First-principles data

Mn2NiAg (space group P4/mmm) was studied in DFT (PBE), where its volume equals 14.5 Å^3/atom. AlGaN2 (space group P3m1) (at 3 GPa) was studied in DFT (PBE), where its volume equals 11.1 Å^3/atom. When unstrained GaP (F-43m) is measured, the volume is 20.24 Å³/atom (diffraction). wurtzite GaP (space group P63mc) (-2% biaxial strain in the (10-10) plane) was studied in DFT (PBEsol), where its volume equals 19.5 Å^3/atom. Within DFT (PBEsol), PbCd6HgSe8 (space group Pm) is found to have a volume of 29.5 Å^3/atom.